Calculated properties

TaIr2B4 [Immm]
functional: DFT-PBEsol
volume per atom: 10 A^3/atom

germanium arsenide [C2/m]
functional: HSE06+D3(BJ)
volume per atom: 23 A^3/atom

ZrIr2Zn [Fm-3m]
functional: DFT (LDA)
volume per atom: 15 A^3/atom

ZrTe [P4/nmm]
functional: vdW-DF3-opt1
volume per atom: 24 A^3/atom
observed: ZrTe (P-6m2): volume = 23.68 Å³/atom (diffraction)

La2AlSi2 [Immm]
functional: DFT-r2SCAN
volume per atom: 24 A^3/atom

CaHg2Zn2S5 [R3m]
functional: DFT-PBEsol
volume per atom: 24 A^3/atom

Y2AsO2 [I4/mmm]
functional: SCAN+rVV10
volume per atom: 18 A^3/atom

WPt3In2 [P4/mmm]
functional: PET-OMat-S (machine-learned potential)
volume per atom: 17 A^3/atom

Hg2Te2SeS3 [Cm]
functional: HSE06+D3
volume per atom: 26 A^3/atom

PtAl [P4/nmm]
functional: PET-OMat-S (machine-learned potential)
volume per atom: 15 A^3/atom

HfTi4NbN6 [P4/mmm]
functional: DFT-r2SCAN
volume per atom: 10 A^3/atom

In2GaAlSe4 [C2], +4.5% biaxial strain in the (001) plane
functional: DFT-PBEsol
remark: doubtful: two programs disagree under PBEsol
volume per atom: 28 A^3/atom

Ga2Al3O8 [C2/m]
functional: DFT-r2SCAN
volume per atom: 10 A^3/atom

Si2N2O [Cmc21]
functional: MS-PBEl
volume per atom: 12 A^3/atom
observed: volume = 11.70 Å³/atom (diffraction)

B5P3Sb2 [R3m], +1% isotropic strain within the (0001) plane
functional: SevenNet-0+D3(BJ) (machine-learned potential)
volume per atom: 14 A^3/atom

Na2TlPBr6 [R-3]
functional: optPBE-vdW
volume per atom: 33 A^3/atom

Sc2InS [R3m]
functional: MACE-MPA-0 (machine-learned potential)
volume per atom: 21 A^3/atom

RhNiIn2 [Fm-3m]
functional: DFT-r2SCAN
volume per atom: 16 A^3/atom

CdPt5P [P4/mmm]
functional: DFT (LDA)
volume per atom: 15 A^3/atom

LiNbO3-type ZnGeO3 [R3c]
functional: rev-vdW-DF2
volume per atom: 10 A^3/atom

HfZrSnS6 [R3]
functional: r2SCAN+D3(BJ)
volume per atom: 23 A^3/atom

ZnCdSSe [Pmm2]
functional: DFT-r2SCAN
volume per atom: 24 A^3/atom

NaHTe [P21/m]
functional: DFT-r2SCAN
volume per atom: 24 A^3/atom

Fe5Ni3 [R32]
functional: r2SCAN+rVV10
volume per atom: 12 A^3/atom

MgHfIrIn [F-43m]
functional: DFT-HSE06
volume per atom: 18 A^3/atom

CaMg2P2 [P-3m1]
functional: DFT-PBEsol
volume per atom: 21 A^3/atom

D03 Cu3Al, ε_[111] = -0.75%, uniaxial
functional: PET-OMat-S (machine-learned potential)
volume per atom: 12 A^3/atom

ScHf3Zr2 [P-62m]
functional: PET-OMat-S (machine-learned potential)
volume per atom: 23 A^3/atom

InAlSb2 [P-4m2], -1% biaxial strain in the (001) plane
functional: DFT-r2SCAN
volume per atom: 32 A^3/atom

CrVO4-type aluminum phosphate
functional: PET-OMAD-S (machine-learned potential)
volume per atom: 10 A^3/atom
observed: AlPO4 (P3121): volume = 12.86 Å³/atom (diffraction)

CsRbNiO2 [Cmcm]
functional: DFT (LDA)
volume per atom: 23 A^3/atom

Cu2CdSiSeTe3 [Cm], -3% uniaxial strain along [100]
functional: HISS
volume per atom: 26 A^3/atom